Calculations on SnTe5 (space group P2/m) with optB86b-vdW yield an average volume per atom of 32.2 Å³/atom. Calculations on Sn5SbTe4 (space group R-3m, #166) with r²SCAN+rVV10 yield an average volume per atom of 30.8 Å³/atom. With r²SCAN+U, we obtain for Ni8Sn7SiB16O48 (space group R-3, #148) an average volume per atom of 9.3 Å³/atom. With r²SCAN+rVV10, we obtain for In3BiS6 (space group P2_1/m, #11) an average volume per atom of 23.1 Å³/atom. With r²SCAN+rVV10, we obtain for HgCsBrCl2 (space group P4/mmm, #123) an average volume per atom of 31.0 Å³/atom. Calculations on ReCd8Hg3Te12 (space group P1, #1) with r²SCAN+rVV10 yield an average volume per atom of 34.1 Å³/atom. Calculations on RuMgLa (space group C2/m, #12) with DFT (r2SCAN) yield an average volume per atom of 23.7 Å³/atom. Calculations on Nb4Ge2C (space group Fd-3m) with DFT (r2SCAN) yield an average volume per atom of 15.1 Å³/atom. With hybrid DFT (HSE06), we obtain for ZnMgO2 (space group R-3m, #166) an average volume per atom of 9.5 Å³/atom. With r²SCAN+U, we obtain for Mn3Lu2Sb3O14 (space group C2/m, #12) an average volume per atom of 11.9 Å³/atom. Calculations on cubic NbBaO3 with r²SCAN+rVV10 yield an average volume per atom of 13.7 Å³/atom. As measured, NbBaO3 (Pm-3m) has a volume of 13.18 Å³/atom (diffraction). Calculations on IrBa3N3 (space group P6_3/m, #176) with DFT (r2SCAN) yield an average volume per atom of 22.8 Å³/atom. With DFT (r2SCAN), we obtain for SnCu72Si23 (space group P-6m2, #187) an average volume per atom of 11.8 Å³/atom. Calculations on Co15Mn2Ho2 (space group R-3m, #166) with DFT (r2SCAN) yield an average volume per atom of 12.8 Å³/atom. With DFT (r2SCAN), we obtain for omega-Ti an average volume per atom of 17.1 Å³/atom. When Ti (P63/mmc) is measured, the volume is 17.66 Å³/atom (diffraction). With optB86b-vdW, we obtain for chalcopyrite BeSnAs2 (space group I-42d) an average volume per atom of 22.3 Å³/atom. Calculations on InCdAsS (space group R3m, #160) with r²SCAN+rVV10 yield an average volume per atom of 26.7 Å³/atom. With r²SCAN+rVV10, we obtain for GaInO2 (space group R-3m, #166) an average volume per atom of 12.5 Å³/atom. Calculations on double perovskite TaScCa2O6 with DFT-PBEsol yield an average volume per atom of 12.0 Å³/atom. With DFT (r2SCAN), we obtain for Al2WO6 (space group P-31m) an average volume per atom of 9.3 Å³/atom. With DFT (r2SCAN), we obtain for Ga2Th (space group I4_1/amd, #141) an average volume per atom of 22.2 Å³/atom. When it is measured, the volume is 22.10 Å³/atom (diffraction). With r²SCAN+rVV10, we obtain for monoclinic Li2CO3 an average volume per atom of 9.5 Å³/atom. Measurements on it find a volume of 9.73 Å³/atom (diffraction). With r²SCAN+rVV10, we obtain for SnAu2Cs2S4 (space group Fddd, #70) an average volume per atom of 29.6 Å³/atom. Experimentally, it has a volume of 29.98 Å³/atom (diffraction). With hybrid DFT (HSE06), we obtain for Al3CuAs2Se2 (space group P-4m2, #115) an average volume per atom of 22.4 Å³/atom.